[LAK] Cr2S3Se (P3m1), neutral Se vacancy, 24-atom cell (remark: doubtful): maximum atom-resolved spin moment = 2.704 μ_B
[DFT-PBEsol] VNaCs2F6 (R-3m): maximum atom-resolved spin moment = 1.621 μ_B
[DFT-PBEsol] PdBa4P2 (I-42d), cobalt-on-palladium substitution (CoPd), 1 out of 4: maximum atom-resolved spin moment = 1.324 μ_B
[optPBE-vdW] CrPO5 (P4/n), sheet, 2 layers: maximum atom-resolved spin moment = 1.006 μ_B
[HLE16] Ag2Ba2SeTeF2 (P4mm), antimony-on-tellurium substitution (SbTe), 1 out of 4: maximum atom-resolved spin moment = 0.279 μ_B
[TASK] Nd2CN2O2 (P-3m1): maximum atom-resolved spin moment = 2.883 μ_B
[r2SCAN+rVV10] CoSnMgF6 (P312): maximum atom-resolved spin moment = 2.696 μ_B
[PBEsol+U] potassium tetrafluoromanganate(III) (P21/c), (010) slab, film thickness 11.5 Å: maximum atom-resolved spin moment = 3.748 μ_B
[DFT-PBEsol] Gd5Se2O10Br3 (C2/m): maximum atom-resolved spin moment = 6.866 μ_B
[DFT-PBEsol] lithium manganese phosphate (Cmcm) (remark: not the ground state): maximum atom-resolved spin moment = 4.286 μ_B; vs expt.: LiMnPO4 (olivine, Pnma): ordered moment = 5.2 μB (for Mn, neutron diffraction)
[DFT (LDA)] CrSeI (Pmmn): maximum atom-resolved spin moment = 2.921 μ_B
[TASK] VPO4F (C2/c): maximum atom-resolved spin moment = 1.121 μ_B
[LDA+U+SOC] UO2Br (Cmcm), 2D form, number of layers: 2 (remark: doubtful: differences from other cells or methods may come from unequal k-meshes, smearings or other settings): maximum atom-resolved spin moment = 0.422 μ_B, magnitude of the largest atomic orbital magnetic moment = 1.216 μ_B
[DFT-HSE06] FeBaTeO6 (P312), (11-20) slab, film thickness 5.1 Å: maximum atom-resolved spin moment = 3.023 μ_B
[r2SCAN+rVV10] iron(II) niobate (C2/m), (001) slab, film thickness 11.9 Å: maximum atom-resolved spin moment = 3.438 μ_B
[DFT-r2SCAN] α-copper(II) orthovanadate (P-1), silicon-on-vanadium substitution (Si_{V}), 1 out of 4: maximum atom-resolved spin moment = 0.695 μ_B
[optPBE-vdW] RuOsNa2F12 (C2): maximum atom-resolved spin moment = 2.193 μ_B
[DFT-PBEsol] WMo2Cr (F-43m) (remark: doubtful): maximum atom-resolved spin moment = 0.234 μ_B
[HISS] MnCs2Br6 (Fm-3m), (110) slab, film thickness 11.2 Å: maximum atom-resolved spin moment = 3.780 μ_B
[DFT-HSE06] TiLiRb2Cl6 (P-3m1), (10-10) slab, film thickness 6.0 Å: maximum atom-resolved spin moment = 0.863 μ_B
[DFT-r2SCAN] LiNbO3-type ZnTiO3 (R3c), Re substituting for Zn, 1 in 8 (remark: doubtful: two programs disagree under PBEsol): maximum atom-resolved spin moment = 1.172 μ_B
[DFT-HSE06] Cr2NbSe6, neutral niobium-on-chromium antisite defect (NbCr) in a sheet, 27-atom supercell: maximum atom-resolved spin moment = 2.904 μ_B
[DFT-HSE06] KRuO4 (I41/a): maximum atom-resolved spin moment = 0.446 μ_B; vs expt.: ordered moment = 0.57 μB (for Ru, 3.5 K, neutron powder diffraction)
[r2SCAN+rVV10] ilmenite-type sodium manganese trichloride: maximum atom-resolved spin moment = 4.518 μ_B
[DFT-HSE06] copper aluminate spinel: maximum atom-resolved spin moment = 0.825 μ_B
[HISS] 1T-VSe2 (P-3m1): maximum atom-resolved spin moment = 1.831 μ_B
[DD-r2SCANH] Ga7AlTe3Se5 (P3m1), Br substituting for Se (site 2 of 5), 1 in 15: maximum atom-resolved spin moment = 0.074 μ_B
[DFT-HSE06] Si2CN4 (Aea2), manganese-on-silicon substitution (MnSi), 12.5% Mn doping (remark: doubtful: two programs disagree under PBEsol): maximum atom-resolved spin moment = 2.900 μ_B
[HISS] ferric oxide (R-3c): maximum atom-resolved spin moment = 0.945 μ_B; vs expt.: ordered moment = 5 μB (α, corundum, for Fe, approximate, neutron diffraction)
[PBEsol+SOC] MnTlAsI6 (P312), (11-20) slab, film thickness 7.3 Å: maximum atom-resolved spin moment = 4.207 μ_B, magnitude of the largest atomic orbital magnetic moment = 0.028 μ_B
[r2SCAN+rVV10] SnMnTl2Te4 (I-42m) (remark: not the ground state): maximum atom-resolved spin moment = 4.532 μ_B
[DFT-HSE06] Bi2NiF8 (C2/m) (remark: not the ground state): maximum atom-resolved spin moment = 1.808 μ_B